N12 predicts that AlBiO$_3$ in C2/m, No. 12 has a calculated direct gap E$_g$,dir of 2.992 eV. Experimentally, unstrained CuInS2 (chalcopyrite, I-42d) has a band gap of 1.53 eV (300 K). HSE06 predicts that chalcopyrite CuInS$_2$ in I$\bar{4}$2d, No. 122 (+1% uniaxial strain along [100]) has a calculated direct gap E$_g$,dir of 1.196 eV. GAM gives AsInO$_3$ in Pnma, No. 62 a calculated direct gap E$_g$,dir of 2.126 eV. HSE06+D3 gives C$_4$H$_5$NO$_4$S in P$\bar{1}$, No. 2 (+3% biaxial strain in the (001) plane) a calculated direct gap E$_g$,dir of 5.046 eV. r²SCAN0 gives C$_{10}$H$_{10}$Br$_2$O$_2$ in Cc, No. 9 a calculated direct gap E$_g$,dir of 3.667 eV. HSE06 predicts that Rh$_2$BiAsS$_2$ in P2$_1$, No. 4 has a calculated direct gap E$_g$,dir of 1.639 eV and a hole effective mass (harmonic mean over directions) of 0.348 m0. GW (G₀W₀@PBE) gives MgS in P63mc (started as P63mc) a calculated direct gap E$_g$,dir of 4.923 eV. HSE06 gives Sr3Ga2O6 in I4/mmm a calculated direct gap E$_g$,dir of 3.523 eV. HSE06 gives La$_2$YBiO$_4$Te$_2$ in Amm2, No. 38 a calculated direct gap E$_g$,dir of 2.063 eV. HSE06+D3 predicts that Ti$_3$PtS$_8$ in R$\bar{3}$m, No. 166 (+3% biaxial strain in the (0001) plane) has a calculated direct gap E$_g$,dir of 1.099 eV, an energy difference ΔE with respect to the unstrained lattice of 14.99 meV per atom and a mean biaxial stress (tension positive) of 4.128 GPa. sX-LDA predicts that SrPdP$_6$ in C2/m, No. 12 has a calculated direct gap E$_g$,dir of 0.498 eV. In experiments on unstrained SrCuSF (P4/nmm), the band gap is 3.1 eV. M08-SO predicts that SrCuSF in P4/nmm, No. 129 (-3.6% uniaxial strain along [001], other dimensions held) has a calculated direct gap E$_g$,dir of 5.604 eV and a median energy of optical transitions of 10.74 eV. HSE06 gives NaCuIn$_2$Se$_4$ in I$\bar{4}$2m, No. 121 a calculated direct gap E$_g$,dir of 1.077 eV. GLLB-SC predicts that MgGeAs2 in I-42d (-1.2% biaxial strain in the (100) plane) has a calculated direct gap E$_g$,dir of 1.688 eV. HSE06 predicts that NaAlSiS$_4$ in I$\bar{4}$, No. 82 (on the lattice of AgAlSiS4) has a calculated direct gap E$_g$,dir of 5.022 eV. RS-DDH gives Pb$_2$TiO$_4$ in I4/mmm, No. 139 (at 12 GPa) a calculated direct gap E$_g$,dir of 2.405 eV. LDA gives CdZrF$_6$ in Cmme, No. 67 a calculated direct gap E$_g$,dir of 4.856 eV. HSE06+D3(BJ) gives HfZr$_2$S$_3$Se$_3$ in R3, No. 146 (-1.5% uniaxial strain along [11-20], other dimensions held) a calculated direct gap E$_g$,dir of 2.023 eV. r2SCAN predicts that AgAsSeS in R3m, No. 160 has a calculated direct gap E$_g$,dir of 1.112 eV. M06-SX gives AuSbS$_2$ in Pnma, No. 62 a calculated direct gap E$_g$,dir of 1.679 eV and a median energy of optical transitions of 4.247 eV. r2SCAN gives ordered ZnS$_{0.625}$Se$_{0.25}$Te$_{0.125}$ in P3m1, No. 156 (-0.75% biaxial strain in the (0001) plane) a calculated direct gap E$_g$,dir of 0.633 eV. HSE06 gives La3CuSnSe7 in P6_3 a calculated direct gap E$_g$,dir of 2.318 eV. DD-RSH-CAM predicts that C$_{10}$H$_6$N$_2$O$_4$ in P$\bar{1}$, No. 2 (at 1.5 GPa) has a calculated direct gap E$_g$,dir of 3.893 eV. HSE06 gives CaNiO$_3$ in P6$_3$mc, No. 186 a calculated direct gap E$_g$,dir of 3.330 eV and a hole effective mass (harmonic mean over directions) of 1.718 m0. HSE06 gives WMo$_2$Te$_6$ in P$\bar{6}$m2, No. 187 a calculated direct gap E$_g$,dir of 1.344 eV. r²SCAN+D3(BJ) gives Si$_4$H$_{11}$NO$_2$Te in Pmn2$_1$, No. 31 a calculated direct gap E$_g$,dir of 3.265 eV. HSE06 predicts that Cd6SnS3Se4 in Cm (remark: doubtful) has a calculated direct gap E$_g$,dir of 1.524 eV. HSE06 gives Al2Ti2O7 in C2/m a calculated direct gap E$_g$,dir of 4.854 eV. BLYP+D3(BJ) gives Zn5S2SeTe2 in Cm a calculated direct gap E$_g$,dir of 1.190 eV. In experiments on unstrained GeO2 (hexagonal, quartz type, P3121), the band gap is 6.6 eV. MS2 predicts that α-quartz GeO2 in P3121 (-2% uniaxial strain along [0001]) has a calculated direct gap E$_g$,dir of 4.081 eV. In experiments on unstrained BaZrN2 (P4/nmm), the smallest direct gap is 1.99 eV (298 K, diffuse reflectance). DSH predicts that BaZrN$_2$ in P4/nmm, No. 129 (-1.5% uniaxial strain along [001]) has a calculated direct gap E$_g$,dir of 2.308 eV. PBEsol predicts that ordered Mg$_{0.4}$Hg$_{0.2}$Zn$_{0.4}$Te in I$\bar{4}$m2, No. 119 has a calculated direct gap E$_g$,dir of 0.946 eV.